Simulation summary

PbGeO4 (Pmn21) by LDA => volume 11 Å³/atom
monoclinic BiSb₃Se₃Te₃ (Cm, No. 8), P replacing Te (P_Te) (site 3 of 3), substituted fraction x = 1/9 by PBE+D3(BJ) (remark: doubtful) => net spin moment of the cell 0.358 μB, largest spin moment on one atom 0.021 μB
M'-YTaO₄ (P2/c, No. 13) by HSE06@PBE => calculated smallest direct gap 6.379 eV [observed: YTaO4 (C2/c): optical gap = 5.0 eV (single crystal, absorption edge from Tauc plots of polarized transmittance)]
BiSb3Se2S4 (Cm) by PBE+D3(BJ) => volume 25 Å³/atom
ordered In₀.₂₅Ga₀.₇₅Se, Hg replacing In (Hg_In) in a sheet, substituted fraction x = 1/4 by r2SCAN => calculated widest gap near the Fermi level 1.519 eV, calculated gap between filled and empty levels 0.202 eV
NbP (I41md), W substituting for Nb, 1 in 18 by r2SCAN (remark: doubtful) => substitution energy 1.2 eV
GeSiN2O (Cc), (010) surface, 5.6 Å film by PBEsol => ionization potential 6.4 eV
orthorhombic Fe₅Co (Cmmm, No. 65), (010) slab, 6.0 Å thick layer by PBE => surface energy 2.4 J/m2
Fe2OSe (Cmmm) by PBEsol => density of states within about 0.4 eV of the Fermi level 1.049 states/eV per atom, largest spin moment on one atom 2.526 μB
monoclinic Zn₄CdHgS₆ (Pm, No. 6) by Stillinger-Weber (force field) => transverse speed of sound in a polycrystal 2.530 km/s, elastic Debye temperature 303.8 K
monoclinic ordered Al₀.₅Ga₀.₅As (Cm, No. 8), (010) slab, 6.0 Å thick layer by r2SCAN => ionization potential 5.6 eV
Ge2Si (Pm), Ga substituting for Si (site 2 of 4), 1 in 8 by PBE => calculated gap between filled and empty levels 0.000 eV
rhombohedral ordered BiSb₀.₂₅As₀.₇₅ (R3m, No. 160) by PW91 => density of states within about 0.4 eV of the Fermi level 0.143 states/eV per atom
monoclinic ordered Hf₀.₅Zr₀.₅Si (P2₁/m, No. 11), (010) slab, 5.7 Å thick layer by WC (remark: doubtful) => density of states within about 0.2 eV of the Fermi level 0.373 states/eV per atom
orthorhombic ordered Hg₀.₂Zn₀.₈Se₀.₈Te₀.₂ (Imm2, No. 44) by SevenNet-l3i5 (machine-learned potential) => shear modulus (Hill average) 18.53 GPa, Young's modulus (Hill average) 49.57 GPa, Poisson's ratio (Hill average) 0.338, longitudinal speed of sound in a polycrystal 3.624 km/s, transverse speed of sound in a polycrystal 1.795 km/s, elastic Debye temperature 202.1 K
monoclinic CrBr₂ (C2/m, No. 12), 2D slab, 1L by r²SCAN+rVV10 (remark: not the ground state) => cleavage energy 0.2 J/m2
orthorhombic Cr₃AlO₄Cl₄ (Amm2, No. 38), 2D slab, 1L by r2SCAN (remark: doubtful) => ionization potential 6.5 eV
orthorhombic W₅MoN₆ (Pmm2, No. 25), neutral N monovacancy (V_N) (site 3 of 4), 24 atoms per supercell by PBE => mean outward shift of the defect site's first shell of neighbours -0.051 Å, largest shift of a host atom 0.134 Å
tetragonal HfSiO₄ (I4₁md, No. 109) by r2SCAN => density 7.402 g/cm³, mean distance to the nearest neighbour 1.804 Å, lattice constant a 6.382 Å, lattice constant c 5.961 Å, mean distance from Si to its 6 nearest neighbours 1.840 Å, mean distance from Hf to its 6 nearest neighbours 2.051 Å [observed: HfSiO4 (hafnon, I41/amd): density = 6.97 g/cm³ (calculated from X-ray cell, synthetic)]
trigonal ordered Ga₀.₅In₀.₅N (P3m1, No. 156), neutral N monovacancy (V_N) (next to 1 Ga and 3 In), 36-site supercell, all Δμ = 0 relative to the elemental phases by r2SCAN => formation energy 1.9 eV
diamond-cubic Ge (Fd3̄m, No. 227), (110) slab, hydrogen-terminated film, 10.2 Å thick by r2SCAN => electron affinity 3.7 eV
chalcopyrite CuGaSe₂ (I4̄2d, No. 122), Cl replacing Se (Cl_Se), 12.5% Cl substitution by PBEsol => lattice constant a 5.576 Å, lattice constant c 11.27 Å, mean distance from the doped site to its 4 nearest neighbours 2.560 Å, change in volume per atom 1.995 %
rhombohedral ordered InAl₀.₅Ga₀.₅O₃ (R3, No. 146) by r2SCAN (remark: doubtful) => hole mass (harmonic mean over directions) 1.714 m_e
triclinic ordered Hg₀.₂₅Mg₀.₁₂₅Zn₀.₆₂₅S₀.₅Te₀.₅ (P1, No. 1) by PBEsol => density 5.678 g/cm³, mean distance to the nearest neighbour 2.451 Å, lattice constant a 7.219 Å, lattice constant b 8.277 Å, lattice constant c 8.317 Å, mean distance from Zn to its 4 nearest neighbours 2.499 Å